DFT results

We ran PW91 on Mg₄TiSnO₈ (F4̄3m) (sheared by +4.5% between the [110] and [001] axes) and found that its calculated lowest direct bandgap is 2.923 eV. When Al₃PAs₂ (P3m1) (+1.5% equibiaxial strain in (0001), other strain components zero) is calculated with r²SCAN, the calculated lowest direct bandgap is 2.519 eV. When NaFeTaO₄ (P4₃22) is calculated with r²SCAN, the largest single-site spin moment (m_max) is 3.620 Bohr magnetons. When ErV₆Sn₆ (Cmcm) is calculated with PBE, the formation enthalpy is -0.2 eV/atom. We ran LDA+SOC on a sheet of GeSc2SeTe3 (+0.5% biaxial strain in its plane) (remark: doubtful) and found that its electron work function is 4.9 eV. When orthorhombic PtSi ((001) in-plane biaxial strain of -1.2%) is calculated with r²SCAN, the a is 5.554 angstrom, the lattice parameter b is 3.570 angstrom, the lattice constant c is 6.013 angstrom, the calculated density is 12.43 g cm⁻³, the mean distance to the closest neighbouring atom is 2.415 angstrom and the distance from platinum to the closest atom in its first coordination shell is 2.415 angstrom. Experimentally, PtSi (Pnma) has a = 5.595, b = 3.603, c = 5.932 Å (diffraction, on the paper's own axes). Experimentally, unstrained PtSi (Pnma) has a density of 12.4 g/cm³ (300 K). We ran HSE06@PBE on a 2D sheet of PdTe₂ (under an in-plane biaxial strain of +1%) and found that its VBM depth below vacuum is 5.7 eV. We ran PBEsol on IrCo₅ (C2/m) (+1% axial strain in the [100] direction) and found that its maximum distance from Ir to its first-shell neighbors is 2.543 angstrom and its average transverse strain is -0.217 %. When LiAgCl2 (P4/mmm) is calculated with PBE, the K_0 is 37 GPa. We ran r²SCAN on α-alane (AlH₃) (-2% axial strain in the [0001] direction) (remark: doubtful) and found that its harmonic average of the effective mass of holes over crystal directions is 1.512 m₀. We ran MACE-MPA-0 (machine-learned potential) on W2MoSi6 (C222) (+4.5% uniaxial strain along [100]) and found that its strain energy per atom is 32.82 meV atom⁻¹ and its axial stress under uniaxial loading (tensile positive) is 16.02 GPa. We ran PBE on CsSrBr₃ (P1) (under an applied pressure of 1 GPa) and found that its a is 5.921 angstrom, its lattice parameter b is 5.922 angstrom, its lattice constant c is 5.922 angstrom, its calculated density is 3.681 g cm⁻³, its mean distance to the closest neighbouring atom is 3.192 angstrom and its distance from strontium to the closest atom in its first coordination shell is 2.958 angstrom. We ran PBE on CsCa2Nb3O10 (P4/mmm) and found that its CBM effective mass is 0.46 m₀. We ran HSE06@PBE on Cd₃Zn₃Se₂Te₄ (P3m1) and found that its calculated E_g is 0.9 eV. When FeCuHgAl (P4mm) (under an applied pressure of 8 GPa) is calculated with CHGNet 0.3.0 (machine-learned potential), the volume per atom is 14 Å3/atom. When Al₂PBr (P6̄m2) (under an applied pressure of 8 GPa) is calculated with LDA, the calculated E_g is 0.0 eV. When alpha-AgF₂ is calculated with LDA, the volume per atom is 13 Å3/atom. When AgF2 (Pbca) is measured, the volume is 13.59 Å³/atom (diffraction). We ran PBE on full-Heusler Co₂FeAl (+1.5% axial strain in the [001] direction) and found that its magnetization M is 1.2 μ_B/atom. Experimentally, unstrained Co2FeAl (L2_1, Fm-3m) has a saturation moment per atom of 1.23 μB. We ran PBE+D3(BJ) on K₂SrH₂I₂ (P4/mmm) (under an applied pressure of 4 GPa) and found that its calculated lowest direct bandgap is 2.820 eV. We ran rev-vdW-DF2 on GeF₂ (P2₁2₁2₁) ((100) in-plane biaxial strain of -0.5%) and found that its harmonic average of the effective mass of holes over crystal directions is 2.422 m₀, its strain energy per atom is 0.158 meV atom⁻¹ and its half-trace of the in-plane stress tensor (compression negative) is -0.145 GPa. When NiCu5Al2 (R-3m) is calculated with BLYP, the DOS near E_F (about ±0.2 eV) is 0.344 states/eV per atom. When Ga2Al2P3As (Amm2) (+1.2% uniaxial strain along [010]) is calculated with LDA, the strain energy per atom is 1.198 meV atom⁻¹ and the axial stress under uniaxial loading (tensile positive) is 1.553 GPa. When Sn4SiGe3 (P3m1) (+3% biaxial strain in the (0001) plane) is calculated with PET-MAD-S 1.6 (machine-learned potential), the volume per atom is 30 Å3/atom. We ran PBE on Ru4Ir3 (P3m1) (at 12 GPa) and found that its DOS near E_F (about ±0.4 eV) is 0.832 states/eV per atom. When V₆FeAu (Pm3̄) (sheared by +3.6% between the [110] and [001] axes) is calculated with SCAN, the DOS near E_F (about ±0.2 eV) is 0.960 states/eV per atom, the strain energy per atom is 3.807 meV atom⁻¹ and the τ_shear is 2.862 GPa. We ran PBEsol on NiPdAs (P6̄2m) and found that its volume per atom is 14 Å3/atom. We ran PBE0@PBE on Ge3N4 (I-43d) (-0.75% biaxial strain in the (111) plane) and found that its calculated lowest direct bandgap is 4.213 eV. When MgCr₄S₈ (R3m) (+1.5% axial strain in the [112̄0] direction) is calculated with PBE, the electron spin polarization in an energy window around E_F is 89.14 %, the largest single-site spin moment (m_max) is 2.791 Bohr magnetons, the strain energy per atom is 1.050 meV atom⁻¹ and the axial stress under uniaxial loading (tensile positive) is 1.028 GPa. When HfNiSi (F-43m) (at 8 GPa) is calculated with PBEsol (remark: without LO-TO splitting), the highest optical phonon frequency at Γ is 334 cm⁻¹. We ran r²SCAN on TiTa₂NbN₄ (P2/m) and found that its volume per atom is 10 Å3/atom. We ran LDA on a sheet of MoReTe4 (+2.4% uniaxial strain along a shortest lattice vector) and found that its calculated E_g is 0.0 eV. When CdSnSiGeO₇ (P1) ((001) in-plane biaxial strain of -2%) is calculated with SevenNet-0+D3(BJ) (machine-learned potential), the strain energy per atom is 6.392 meV atom⁻¹ and the half-trace of the in-plane stress tensor (compression negative) is -4.068 GPa.